First-principles data

tetragonal Pb4Al2TaNbO12 (I4/mmm, No. 139) was studied in GGA-PBE (remark: without LO-TO splitting), where its top optical phonon equals 882 cm⁻¹.
trigonal SnSi4C5 (P3m1, No. 156) (biaxial ε∥ = -0.75%, (0001) plane) was studied in GFN1-xTB (tight binding), where its computed smallest direct gap equals 2.590 eV.
Within r²SCAN, TlAg3Se2 (C2/m) (-2.4% biaxial strain in the (001) plane) is found to have a volume of 23.7 Å³ per atom.
stannite Cu2ZnSiTe4 (I-42m) was studied in GGA-PBE, where its computed band gap equals 0.24 eV. Measurements on it find a band gap of 1.47 eV (tetragonal).
tetragonal Ni6SiSe2 (I4mm, No. 107) was studied in GGA-PBEsol, where its density of states within about 0.2 eV of the Fermi level equals 0.559 states/eV per atom.
monoclinic TiGeN2O (Cc, No. 9) (sheared by +1.5% between the [001] and [100] axes) was studied in WC (remark: doubtful), where its mean electron mass equals 2.15 electron masses.
Within GGA-PBE, Ruddlesden-Popper Sr3Mo2O7 is found to have a density of 5.733 g/cm³, a mean distance to the nearest neighbour of 2.144 Å, a lattice constant a of 3.993 Å, a lattice constant c of 20.59 Å and a mean distance from the Mo site to its 6 nearest neighbours of 2.004 Å. Experiment gives Sr3Mo2O7 (I4/mmm) a = 3.967, c = 20.588 Å (powder, X-ray diffraction).
Within PET-OMAD-S (machine-learned potential), monoclinic SnGe3C4 (C2/m, No. 12) is found to have an energy relative to the Pm order of -9.542 meV/atom.
HfZr2Nb2N5 (R3m) (-1% uniaxial strain along [0001]) was studied in MACE-MPA-0 (machine-learned potential), where its energy relative to the unstrained cell equals 0.829 meV/atom and its uniaxial stress, positive in tension equals -2.252 GPa.
trigonal Mg2CdZnO4 (P3m1, No. 156) (biaxial ε∥ = -2%, (11-20) plane) was studied in WC, where its volume equals 12.8 Å³ per atom.
trigonal In4Ga4SSe7 (P3m1, No. 156) (biaxial ε∥ = -0.75%, (0001) plane) was studied in PBE+D3(BJ), where its volume equals 26.2 Å³ per atom.
monoclinic Sn2Ge3Te5 (C2/m, No. 12) was studied in rev-vdW-DF2, where its energy of formation equals -0.20 eV per atom.